Computed values

Within DFT-PBE, GeSi (Fm-3m) (constrained to the SiSn lattice) (remark: without LO-TO splitting) is found to have a highest-frequency Γ mode without LO–TO splitting of 56 cm-1. Experimentally, Si0.5Ge0.5 (diamond-type random alloy, Fd-3m) has a highest zone-centre phonon of 490 cm⁻¹ (film, 300 K, Raman scattering).
Within vdW-DF-C09, alpha-AlLiO2 (R-3m) (+0.8% uniaxial strain parallel to [1-100]) (remark: without LO-TO splitting) is found to have a highest-frequency Γ mode without LO–TO splitting of 719 cm-1.
Within DFT-PBE, BrPSc2 (P4/mmm) (pressure: 4 GPa) (remark: without LO-TO splitting) is found to have a highest-frequency Γ mode without LO–TO splitting of 218 cm-1.
InGaN2 (indium gallium nitride) (P3m1) (+1.2% uniaxial strain parallel to [0001]) was studied in DFT-PBEsol (remark: without LO-TO splitting), where its highest-frequency Γ mode without LO–TO splitting equals 637 cm-1.
Within MACE-MPA-0 (machine-learned potential), Na2ZnO2 (sodium zinc oxide) (Ibam) (remark: without LO-TO splitting) is found to have a highest-frequency Γ mode without LO–TO splitting of 480 cm-1.
Within SevenNet-l3i5 (machine-learned potential), Pb4S3Se (C2/m) (remark: without LO-TO splitting) is found to have a highest-frequency Γ mode without LO–TO splitting of 206 cm-1.
α-BeCl2 (Ibam) was studied in PBE+D3(BJ) (remark: without LO-TO splitting), where its highest-frequency Γ mode without LO–TO splitting equals 689 cm-1.
Within DFT-PBEsol, Cd3ZnSe4 (Pm) (at 4 GPa) (remark: without LO-TO splitting) is found to have a highest-frequency Γ mode without LO–TO splitting of 236 cm-1.